First-principles data

Formula; Space group; System; Functional; Remark; Result; measured
rock-salt NbC; -; -; r2SCAN+rVV10; -; volume per atom 11.4 Å³/atom; volume = 11.16 Å³/atom (diffraction)
HgZnSTe; P3m1; -; r2SCAN meta-GGA; -; calculated band gap 0.00 eV; -
W2MoReSe8; Pm, no. 6; uniaxially strained by -2.4% along [100]; PBE+D3(BJ); -; calculated band gap 0.00 eV; -
ordered Sn0.25Si0.25Ge0.5; P-4m2, no. 115; uniaxially strained by +1.2% along [001]; DFT (PBEsol); -; volume per atom 25.9 Å³/atom; -
Co6Cd2CN; P4/mmm; -; r2SCAN meta-GGA; -; net magnetic moment μ 0.92 Bohr magnetons per atom; -
GeBiSbTe4; -; freestanding sheet; WC; doubtful; E_vac − E_VBM 4.64 eV; -
Mn2FeNi; P2/m, no. 10; -0.8% biaxial strain parallel to (001); DFT (PBE); doubtful; volume per atom 11.2 Å³/atom; -
Nb2W3C2N3; Pm, no. 6; under biaxial strain of +3% in the (010) plane, other dimensions fixed; DFT (PBEsol); -; electronic DOS in a window of about ±0.2 eV centered on the Fermi energy 0.173 states/eV per atom; -
TaZr2C2N; P3m1, no. 156; -; DFT (PBEsol); -; ΔEf -1.13 eV/atom; -
TaRuN; P4/nmm, no. 129; -; DFT (PBEsol); -; ΔEf -0.69 eV/atom; -
Bi; P4/nmm, no. 129; under 4.5 GPa pressure; r2SCAN meta-GGA; -; volume per atom 31.9 Å³/atom; Bi (R-3m) at ambient pressure: volume = 35.07 Å³/atom (78 K, diffraction)
inverse spinel FeGa2O4; Imma, no. 74; -; r2SCAN meta-GGA; -; maximum atom-resolved spin moment 3.630 μB; -
MnTe; R-3m, no. 166; -; SevenNet-0 (machine-learned potential); -; max. Γ phonon freq. (computed cell) 166.2 cm^-1; -
Sr2TiSnO6; P4/mmm, no. 123; -; DFT (PBEsol); -; ΔEf -2.77 eV/atom; -
SbVS4; P63/mmc, no. 194; ferromagnetic (0001) sheets with alternating magnetization; vdW-DF-cx; -; net magnetic moment μ 0.00 Bohr magnetons per atom; -
AgAl5Se8; F-43m, no. 216; -4.5% biaxial strain parallel to (001); HSE06@PBE; -; calculated band gap 1.96 eV; -
Bi3SbTe6; -; sheet; DFT-LDA; -; E_vac − E_VBM 5.50 eV; -
ordered Si0.5Ge0.5; P63/mmc, no. 194; -; GFN1-xTB (tight binding); -; volume per atom 18.6 Å³/atom; -
ordered Cd0.25Zn0.75S; P3m1, no. 156; -; DFT-LDA; without LO-TO splitting; top zone-centre optical mode 356 cm^-1; -
WSi; P-6m2; -; AM05; without LO-TO splitting; top zone-centre optical mode 417 cm^-1; -
AgAsBr4; C2/m, no. 12; -; vdW-DF-cx; -; volume per atom 28.0 Å³/atom; -
Y4PdGe8; Pmm2, no. 25; under 5 GPa pressure; DFT (PBEsol); -; "a 3.901 angstrom; unit-cell edge length b 3.987 angstrom; length of lattice vector c 15.91 angstrom; crystallographic density Dx 7.001 g/cc; mean distance to the closest neighbouring atom 2.658 angstrom; mean first-shell distance at the Y site 2.971 angstrom"; -
W2TiVO8; Immm, no. 71; under biaxial strain of +2.4% in the (001) plane, other dimensions fixed; HSE06 hybrid DFT; not the ground state; maximum atom-resolved spin moment 1.570 μB; -
ordered MoS0.25Se1.75; Pm, no. 6; -3% biaxial strain parallel to (001); r2SCAN+D3(BJ); -; "a 5.516 angstrom; unit-cell edge length b 3.186 angstrom; length of lattice vector c 13.12 angstrom; crystallographic density Dx 6.978 g/cc; mean distance to the closest neighbouring atom 2.475 angstrom; shortest S–neighbor distance in the first coordination shell 2.384 angstrom"; -